DFT results

(011)-oriented intermetallic BaSrAg2 surface (Amm2), Ba termination above Ag and, on the other side, Sr termination above Ag
functional: r²SCAN
surface energy γ̄ (mean of top and bottom surfaces): 0.58 J m-2
average tensile surface stress (τ11 + τ22)/2: 0.7 N/m

BiSiTe3 (P-31m)
functional: r2SCAN+rVV10
calculated direct band gap: 1.04 eV
calculated Eg (with SOC): 0.24 eV
experiment: BiSiTe3 (R-3): band gap = 0.25 eV (infrared absorption edge)

K2Ca6Si4O15 (P2/c), substitutional F impurity at the O site (F_O), 4g position, fractional coordinates 0.29, 0.49, 0.99, growth environment where the defect forms most readily
functional: r2SCAN with HSE06 band edges
defect formation energy with EF halfway between the VBM and CBM: 0.46 eV

4H-tin disulfide, substitutional Eu impurity at the Sn site (Eu_Sn)
functional: r2SCAN+rVV10 with HSE06 band edges
(+1/0) level relative to the valence band maximum: 0.35 eV
donor ionization energy (+1/0): 1.80 eV
acceptor ionization energy (0/-1): 0.88 eV
(0/-1) level's depth below the conduction band minimum: 1.27 eV

CuTi2O5 (copper titanium oxide) (C2/c), (100) face, CuO termination above O, from the bulk band edges
functional: HSE
ionization potential (IP): 7.23 eV

La2MgTiO6 (P21/c), (10-1) surface, ending in O over O and O
functional: r²SCAN
surface energy γ: 1.32 J m-2

Sc3Bi2Te (scandium bismuth telluride) (C2/m), (010) face, Sc2BiTe termination above Sc2Bi2
functional: r2SCAN+rVV10
surface energy γ: 1.02 J m-2

Ag2CdSiTeSe3 (Cm), missing Ag atom (V_Ag)
functional: HSE
acceptor ionization energy (0/-1): 0.10 eV
(0/-1) level's depth below the conduction band minimum: 1.11 eV

MgRu2O6 (magnesium ruthenium oxide) (P42/mnm), (101) face, O termination above RuO
functional: r²SCAN
direction-averaged surface stress (tensile positive): -2.2 N/m

La(CN2)Cl (P21/m), La self-interstitial (La_i)
functional: r2SCAN with HSE06 band edges
full width at half maximum of the emission band at 300 K for hole capture at charge +2: 0.45 eV

CsRh5S8 (cesium rhodium sulfide) (C2/m), neutral missing Rh atom (V_Rh), 4i, frac. coords. 0.16 0 0.47, μ_Rh at the Rh-rich limit
functional: r²SCAN
defect formation energy (no ionic relaxation): 3.40 eV
total moment difference (final − initial): 1.2 μB

Ag3Sn (Fm-3m), (111) surface, ending in half a plane of Ag over Ag and Sn
functional: r²SCAN
Δz of surface Ag (positive away from the slab center): -0.49 Å

(101)-oriented intermetallic CaMnSn surface (P4/nmm), Ca termination above Mn, from the bulk band edges
functional: HSE
electron affinity χ: 2.06 eV

GdSeI (Pmmn)
functional: r2SCAN+rVV10
calculated direct band gap: 2.53 eV
calculated Eg (with SOC): 2.26 eV

SrCuTeF (P4/nmm)
functional: r2SCAN with HSE06 band edges
Fermi-level limit for hole doping measured upward from the top of the valence band: -0.83 eV
EC − EF at the n-type dopability limit: 1.99 eV

LiTa3O8 (P21/c), (101) surface, ending in 8 O over LiTa3
functional: r²SCAN
position of filled surface states above the valence band edge: 0.83 eV
empty surface state depth below EC: 0.29 eV
direction-averaged surface stress (tensile positive): -0.8 N/m

sodium zinc phosphate (P21/c), substitutional Al impurity at the Zn site (Al_Zn), defect formation energy minimized over growth conditions
functional: r2SCAN with HSE06 band edges
defect formation energy at the valence band maximum (q = +1): -3.27 eV
defect formation energy at the valence band maximum (q = -1): 7.60 eV

MgAg2In (Fm-3m), (111) surface, ending in half a plane of Ag over Mg
functional: r²SCAN
WF: 3.85 eV

SrCo(AsO4)(OH) (P212121), (110) face, O termination above O, Sr and AsO2, from the bulk band edges
functional: HSE
electron affinity χ: 2.81 eV

ZrRh (Cmcm), (021) surface, ending in ZrRh over Zr
functional: r²SCAN
Δz of surface Zr (positive away from the slab center): -0.31 Å
Δz of surface Rh (positive away from the slab center): -0.18 Å

Ag4SnP10 (silver tin phosphide) (R3m), (0001) face, Ag3P termination above 3 P
functional: r²SCAN
WF: 3.97 eV

(VxGa1−x)2O3 (x = 0.25) (R-3c), random alloy
functional: r2SCAN+U
E_f: -2.23 eV/atom

BaLa2Te4 (barium lanthanum telluride) (Cmcm), (001) face, half a plane of BaTe termination above Te, from the bulk band edges
functional: HSE
ionization potential (IP): 5.50 eV

SrCuInS3 (strontium copper indium sulfide) (P21/m), substitutional Li impurity at the Sr site (Li_Sr), defect formation energy minimized over growth conditions
functional: r2SCAN with HSE06 band edges
remark: further charges may be stable
defect formation energy with EF halfway between the VBM and CBM: 0.11 eV